{"compound": "WS2, doped with 10^20.7 cm⁻³ Nb, grown at 925 °C with anion share 0.8 and 10^−3.5 bar of hydrogen, annealed at 425 °C", "method": "HSE06 with PBEsol spin-orbit shift", "remark": "hydrogen from H2 or its compound with the anion, whichever gives it the lower chemical potential", "acceptor level [eV]": 0.177}
{"compound": "PrPd2Ga", "space_group": "Pnma", "system": "interstitial H", "method": "r2SCAN", "remark": "4f moments left out", "binding energy of one added H atom [eV]": 0.09, "volume that one added H atom takes up [Å³]": 4.0, "change of the cell's net moment with one H atom added [μB]": 0.00}
{"compound": "Al2TeO6", "space_group": "P42/mnm", "method": "DD-RSH-CAM with spin-orbit coupling", "calculated band gap [eV]": 6.06}
{"compound": "Ge in Si(001) at +1% strain under I at Δμ = −0.6 eV", "method": "r2SCAN", "surface energy [J/m²]": 0.934, "clearing potential [eV]": -1.14, "mean surface stress [N/m]": -0.470, "distance to a phase boundary [eV]": 0.42, "segregation energy [eV]": -0.0255}
{"compound": "ZrTe", "space_group": "P-6m2", "system": "(10-11) surface", "method": "PBE", "surface energy [J/m2]": 1.01}
{"compound": "PdPtAs", "space_group": "P-62m", "method": "r2SCAN", "magnetic moment [μB/atom]": 0.00}
{"compound": "LiInW2O8", "space_group": "C2/c", "method": "r2SCAN", "volume [Å³/atom]": 11.5, "lab value": "volume 11.47 Å³/atom (293 K, diffraction)"}
{"compound": "Cu2O with Na impurities at 10^16 cm⁻³, grown at 640 °C under conditions corresponding to 0.8 on a scale from anion-poor (0) to anion-rich (1)", "method": "HSE06 defect energies in mass-action equilibrium", "remark": "an upper limit", "log10 of the compensating charge per cm³": 12}